* TcNi7 in Fm-3m, (110) surface: r²SCAN surface energy per unit area 2.45 J/m²
* Fe4Ni5 in I4/mmm: r²SCAN formation energy per atom -0.08 eV per atom
* SiTe2 in Ibam: rev-vdW-DF2 interchain binding energy 169 meV/Å, E$_{chain}$ − E$_{bulk}$ per unit length (free chain vs. most stable solid) 208.8 meV/Å
* Ba$_{3}$Sr$_{4}$O$_{7}$ in R$\bar{3}$m, No. 166: r²SCAN elastic shear modulus 48 GPa, Young's modulus 121 GPa
* Zn3In2Te6 in R3: HSEsol formation energy per atom -0.50 eV per atom
* Mg4SiS6 in Cc: r²SCAN elastic shear modulus 21 GPa, Young's modulus 54 GPa
* gamma-Ca2SiO4 in Pnma: derived from the RPA on formation and cohesion (on r2SCAN's orbitals) ΔE$_{f}$ per O atom (RPA) -5.87 eV
* Mn5C2 in C2/c: r²SCAN average volume per atom 10.3 Å^3/atom [observed: volume 9.66 Å³/atom (298 K, diffraction)]
* Mn$_{2}$RuGe in F$\bar{4}$3m, No. 216: r²SCAN maximum local magnetic moment 3.52 Bohr magnetons, saturation magnetic polarisation J$_{s}$ 0.00 T, absolute value of the spin polarization at E$_{F}$ 0.00 %, energy of the lowest non-ferromagnetic order relative to the ferromagnetic state -113 meV per magnetic atom
* LiAgGa$_{2}$Se$_{4}$ in I$\bar{4}$, No. 82: r2SCAN+rVV10 B$_{0}$ 50 GPa
* half-Heusler ScRhTe: G₀W₀@r2SCAN (with r2SCAN's spin-orbit coupling added) calculated smallest direct gap from G0W0 with spin-orbit coupling 0.71 eV, lowest direct bandgap relative to the fundamental bandgap (one-shot GW with spin-orbit interaction) 0.00 eV
* RhZn$_{5}$ in Immm, No. 71: r²SCAN ρ$_{calc}$ 8.77 g/cm³, energy relative to the most stable decomposition products 30 meV per atom, E$_{coh}$ 2.39 eV per atom, electronic DOS g(E$_{F}$) 0.20 per eV per atom
* Y$_{2}$ZrN$_{3}$ in P$\bar{3}$m1, No. 164: r²SCAN formation energy per atom -1.97 eV per atom
* π-GdBO$_{3}$ in C2/c, No. 15, (010) surface plane: r²SCAN VBM depth below vacuum 6.24 eV
* RbHgBi in P6$_{3}$/mmc, No. 194: r2SCAN+rVV10 ρ$_{calc}$ 7.14 g/cm³, energy relative to the most stable decomposition products -23 meV per atom, E$_{coh}$ 1.75 eV per atom, electronic DOS g(E$_{F}$) 0.06 per eV per atom
* Ga4SnSb2Te in I-42m: HSE06, with r2SCAN's spin-orbit correction calculated bandgap of the PV cell absorber 0.60 eV
* Sm$_{2}$Ru$_{3}$Ge$_{5}$ in Ibam, No. 72: r2SCAN+rVV10 (remark: 4f moments left out) magnetic moment 0.00 μB/atom
* Rb$_{2}$Ge$_{2}$S$_{5}$ in C2/c, No. 15: r2SCAN+rVV10 magnetic moment 0.00 μB/atom
* Ga$_{4}$Sn$_{3}$O$_{12}$ in P$\bar{1}$, No. 2: r2SCAN+rVV10 average volume per atom 10.6 Å^3/atom
* L-Mg$_{2}$NF: r²SCAN elastic shear modulus 79 GPa, Young's modulus 192 GPa
* Bi$_{2}$MnTe$_{4}$ in R$\bar{3}$m, No. 166: HSE calculated lowest direct bandgap 1.19 eV [observed: band gap 0.17 eV (single crystal, 30 K, infrared interband onset)]
* FeSbO4 in Cmmm, (010) surface: r²SCAN surface energy per unit area 0.60 J/m²
* NaCl-type SiTe: r2SCAN+rVV10 magnetic moment 0.00 μB/atom
* Ba$_{2}$HCl$_{2}$F in P4/nmm, No. 129: AFQMC on cohesion (against r2SCAN) AFQMC correction to the cohesive energy -0.05 eV per atom
* MnFeNb4O12 in P21212: derived from the RPA on the spins' coupling (on r2SCAN+U's orbitals) (remark: too small to rank the orders) ΔE$_{RPA}$ = E(FM) − E(lowest antiparallel order) 1.8 meV per magnetic atom
* KZnSb in P$\bar{6}$m2, No. 187: HSE calculated lowest direct bandgap 1.32 eV, calculated energy gap including spin-orbit interaction 0.98 eV
* MnP-type FeAs in Pnma, No. 62: r²SCAN average volume per atom 14.0 Å^3/atom [observed: volume 13.81 Å³/atom (diffraction)]
* UZrC2 in R-3m: r²SCAN formation energy per atom -0.63 eV per atom
* TaNiPt2 in I4/mmm, (111) surface, no spin: r²SCAN workfunction 4.72 eV
* Li2BeGeSe4 in I-4: r²SCAN B$_{0}$ 42 GPa
* rocksalt-derived Mg$_{2}$NbN$_{3}$ in C2/m, No. 12: r²SCAN magnetic moment 0.00 μB/atom
* Pd$_{5}$TlAs in P4/mmm, No. 123: r²SCAN magnetic moment 0.00 μB/atom